DFT results

SevenNet-l3i5 (machine-learned potential) predicts that Sc6SiSe5 (#12) has a volume of 20.5 Å³/atom.

PET-MAD-S 1.6 (machine-learned potential) predicts that GaZn2Sc3 (#164) has a shear modulus (Hill average) of 41.93 GPa, a Young's modulus (Hill average) of 105.8 GPa, an elastic constant C11 of 148.2 GPa, an elastic constant C12 of 47.74 GPa, an elastic constant C13 of 32.07 GPa and an elastic constant C33 of 147.9 GPa.

LDA gives a two-dimensional crystal of SnCu2Cl6 (#146) (1 layer) a hole mass (harmonic mean over directions) of 1.868 m_e.

N12 predicts that a Bi-for-Sb substitution (Bi_Sb) (site 2 of 4) in ordered AlAs0.375Sb0.625 (#6) (1 in 20) (remark: doubtful: it includes the strain energy of another functional's geometry) has a substitution energy of 0.62 eV.

r²SCAN predicts that InAuSc (#189) has a lattice constant a of 7.640 Å and a lattice constant c of 3.632 Å.

r²SCAN predicts that AuPt2Ru (11-20) (#166) (6.9 Å film) has a mean distance to the nearest neighbour of 2.632 Å, a distance between the film's outermost nuclei of 5.806 Å and a shortest distance between two atoms of 2.448 Å.

WC gives Al2Ta3 (100) (#127) (13.8 Å film) a work function of 4.36 eV.

M06 predicts that a Zr-for-Cu substitution (Zr_Cu) in delafossite GaCuO2 (#166) (7.69% Zr) has a theoretical widest gap near the Fermi level of 1.490 eV, a theoretical gap between filled and empty levels of 1.309 eV and a net spin moment of the cell of 3 μB. Measurements on undoped GaCuO2 (R-3m) find a band gap of 2.55 eV (powder, optical absorption).

HSE06 predicts that an O-for-N substitution (O_N) in filled β-Mn-type Pd2Mo3N (1 in 4) has a substitution energy of -0.80 eV.

r²SCAN predicts that Ti8SiC3 (#166) has a density of states within about 0.4 eV of the Fermi level of 0.654 states/eV per atom.

PET-OMat-S+D3(BJ) (machine-learned potential) gives a neutral Cl vacancy in Li2TeCl6 (P-31m) (27-atom cell, from the pure elements) a formation energy of 2.41 eV.

r²SCAN gives the (100) surface of Fe8Co (I4/mmm) (8.4 Å film) a work function of 3.68 eV.

HSE12 gives the (010) surface of Mn2TiS4 (Cm) (6.4 Å film) a magnetic moment of 1.29 μB/atom.

MACE-MPA-0 (machine-learned potential) predicts that Y3Sc2SiTe5 (C2/m) has a volume of 30.0 Å³/atom.

PBEsol gives the (11-20) surface of Mg2Pd4AuBi (R-3m) (9.1 Å film) a work function of 4.34 eV.

HSE06 predicts that a Cu-for-Mg substitution (Cu_Mg) in Ga2MgSe2Te2 (#1) (1 in 5) (remark: doubtful: it includes the strain energy of another functional's geometry) has a substitution energy of 2.62 eV.

SevenNet-l3i5 (machine-learned potential) predicts that Rh2Co3Ni (C2/m) has a shear modulus (Hill average) of 93.13 GPa, a Young's modulus (Hill average) of 245.2 GPa, a Poisson's ratio (Hill average) of 0.317, a longitudinal speed of sound in a polycrystal of 5.883 km/s, a transverse speed of sound in a polycrystal of 3.048 km/s and an elastic Debye temperature of 441.4 K.

LDA predicts that ordered Al0.5Ga0.5O (#44) (remark: doubtful: it relaxed to a cell whose proportions differ from the given one's by over 8%) has a volume of 12.9 Å³/atom.

r2SCAN+D3(BJ) gives a neutral H interstitial defect (H_i) in Ga3ZnIr4Ca2 (#115) (40-atom cell, from the pure elements) a formation energy of -0.19 eV.

vdW-DF-cx gives a neutral Ta vacancy (V_Ta) in a sheet of NiPdTaTe3 (36-atom cell) a work function of 4.70 eV.

rev-vdW-DF2 gives a sheet of PbFAt (P4/nmm) (2 layers) a cleavage energy of 0.25 J/m2.

r²SCAN gives a neutral Mg-on-Au antisite defect (Mg_Au) in SnAu2Mg4 (#166) (28-atom cell) a density of states within about 0.4 eV of the Fermi level of 0.304 states/eV per atom.

SevenNet-0 (machine-learned potential) predicts that Pt2Ni6Zr (#71) has a formation energy of -0.29 eV/atom.

LDA predicts that SnIn (11-20) (#187) (14.6 Å film) has a density of states within about 0.2 eV of the Fermi level of 0.532 states/eV per atom.

PBEsol+DMFT predicts that Co2S25 (#1) (far pair) has a largest lasting moment of a d shell in the paramagnet of 1.673 μB and a largest instantaneous moment of a d shell of 1.856 μB.

r2SCAN+rVV10 gives a neutral Ti-on-Al antisite defect (Ti_Al) in AlTi2 (#194) (36-atom cell, Al-rich) a formation energy of 1.94 eV.

r2SCAN+D3(BJ) predicts that a neutral Se-on-Ga antisite (site 1 of 4) in Ga4Al4Se7S (P3m1) (48-atom cell, from the pure elements) has a formation energy of 2.63 eV.

r2SCAN+rVV10 predicts that a two-dimensional crystal of TcAg2I6 (#148) (1 layer) has a mean distance to the nearest neighbour of 2.771 Å, a height between the outermost atoms of 3.139 Å and a lattice constant a of 7.241 Å.

PBEsol predicts that a two-dimensional crystal of TiCl3 has a largest spin moment on one atom of 0.722 μB.

r2SCAN+D3(BJ) predicts that a two-dimensional crystal of Sn2CaO3 (#62) (1 layer) has an ionization potential of 5.11 eV.

r2SCAN0 predicts that a Hf-for-Nb substitution (Hf_Nb) in NbCsCl6 (#166) (1 in 4) has a theoretical widest gap near the Fermi level of 3.037 eV, a theoretical gap between filled and empty levels of 1.026 eV, a net spin moment of the cell of 1 μB and a largest spin moment on one atom of 0.123 μB.

r²SCAN gives TbMg (110) (#221) (8.0 Å film) a density of states within about 0.2 eV of the Fermi level of 1.874 states/eV per atom, a spin polarisation near the Fermi level of -51.75 % and a largest spin moment on one atom of 6.231 μB.